Computed values

the (11-20) ordered Hg0.5Cd0.5S0.5Te0.5 surface (R3m, no. 160) (4.4 Å thin film) was studied in PET-MAD-S 1.6+D3(BJ) (machine-learned potential), where its E_surf equals 0.30 J m⁻².
Within GGA-PBE, the (0 0 1) rock-salt NaBr surface (11.9 Å thin film) (remark: doubtful: it includes the strain energy of another functional's geometry) is found to have an E_surf of 0.10 J m⁻². In the lab, the (001) surface of NaBr (Fm-3m) shows a surface energy of 0.178 J/m² ((001) face, extrapolated to 0 K, cleavage or contact angle).
Within DFT-LDA, the (010) surface of beta-Ag2Te (P21/c) (8.8 Å film) (remark: doubtful: it includes the strain energy of another functional's geometry) is found to have an E_surf of 0.45 J m⁻².
A Cu_Cd center in zinc-blende CdSe (1 out of 16) was studied in GGA-PBEsol, where its lattice constant a equals 6.047 Å, its average of the 4 shortest interatomic distances from the doping site equals 2.400 Å and its per-atom volume change ΔV/V_0 equals -2.326 %.
Within GGA-PBE, the (1 0 0) alpha-cristobalite-like CO2 surface (P4_12_12, no. 92) (10.2 Å thin film) is found to have an E_surf of -0.76 J m⁻².
A neutral Zn_i center in cubic ZnS (32-atom host supercell, Zn-rich regime) was studied in SevenNet-l3i5 (machine-learned potential), where its formation enthalpy equals 2.53 eV.
Within HSE06 hybrid DFT, tetragonal perovskite BaTiO3 is found to have a calculated VBM–CBM gap of 3.34 eV. Experimentally, it has a band gap of 3.3 eV (n-type).
EuFe2As2 (I4/mmm) was studied in GGA-PBEsol, where its lattice constant a equals 3.931 Å, its cell parameter along the c axis equals 10.36 Å, its crystal density equals 8.576 g/cm^3, its mean nearest-neighbor separation equals 2.451 Å and its minimum atomic pair distance r_min equals 2.283 Å. In experiments on it, a = 3.91, c = 12.136 Å (295 K, powder X-ray diffraction).
Within GGA-PBE, the (0001) hcp Co surface (14.1 Å thin film) is found to have a net magnetic moment μ of 1.67 Bohr magnetons per atom.
Within r2SCAN meta-GGA, Hf3SnO8 (Immm, no. 71) is found to have a lattice constant a of 6.413 Å, a b of 6.784 Å and a cell parameter along the c axis of 6.819 Å.
Within rev-vdW-DF2, a 2D sheet of CrPS4 (C2/m, no. 12) (1 monolayer) is found to have a CBM effective mass of 1.07 m_e.
A Bi_Si center (site 2 of 2) in ordered Hf0.5Zr0.5SiO4 (I-4m2, no. 119) (1 out of 6) was studied in AM05 (remark: doubtful: it includes the strain energy of another functional's geometry), where its substitution energy E_sub equals 9.19 eV.
β-GaSe (P63/mmc) was studied in DFT-LDA, where its calculated smallest valence-to-conduction band gap at the same k-point equals 0.810 eV. In experiments on GaSe (P63/mmc), the smallest direct gap is 1.97 eV (powder, diffuse reflectance).
A 2D sheet of SrCdBr4 was studied in GGA-PBE, where its lattice constant a equals 4.313 Å, its b equals 7.468 Å, its mean nearest-neighbor separation equals 2.873 Å, its thickness d from the bottommost to the topmost atom equals 3.234 Å and its mean bond length at the Sr site for 6-fold coordination equals 3.060 Å.
the (1 0 0) CoPtGeSi surface (Pmn2_1, no. 31) (5.2 Å thin film) was studied in optB86b-vdW (remark: doubtful: it includes the strain energy of another functional's geometry), where its E_surf equals 1.95 J m⁻².
The (11-20) surface of SnGe3 (R3m) (10.6 Å film, hydrogen-capped) was studied in r2SCAN meta-GGA, where its ionization potential (IP) equals 4.57 eV.
Within r2SCAN+D3(BJ), a Cu_Zn center in ZnAg3 (P6_3/mmc, no. 194) (25% Cu doping) is found to have a density of states within about 0.4 eV of the Fermi energy of 0.281 states/eV per atom.
Within GGA-PBE, the (110) surface of TaC (F-43m) (11.9 Å film) is found to have a density of states within about 0.2 eV of the Fermi energy of 0.382 states/eV per atom.
Within GGA-PBE, InGa3Al2As5N (Cm) is found to have an excess enthalpy over a mechanical mixture of Cm InGa3Al2N6 and Cm InGa3Al2As6 of 157.8 meV/atom.
Within GGA-PBE, a neutral Mo_Nb center (site 2 of 2) in NbMoN2 (P3m1, no. 156) (32 atoms per supercell) is found to have an average outward displacement of the defect's nearest neighbors of -0.015 Å and a largest displacement of a host atom of 0.071 Å.
Within DFT-LDA, MnCl3 (P3212) (remark: not the ground state) is found to have a largest on-site spin moment of 3.955 Bohr magnetons.
CaAlBSnO6 (R3, no. 146) was studied in PBE+D3(BJ) (remark: doubtful: it includes the strain energy of another functional's geometry), where its ΔH_f equals -2.39 eV/atom.
Within GGA-PBEsol, a neutral V_Na center in Na2FBr (R-3m, no. 166) (52 atoms per supercell) is found to have a calculated widest DOS gap near the Fermi level E_F of 3.183 eV and a calculated E_LUMO − E_HOMO of 0.000 eV.
Within GGA-PBEsol, the (11-20) GaAl2As3 surface (P3m1, no. 156) (8.0 Å thin film) is found to have an E_vac − E_CBM of 4.26 eV.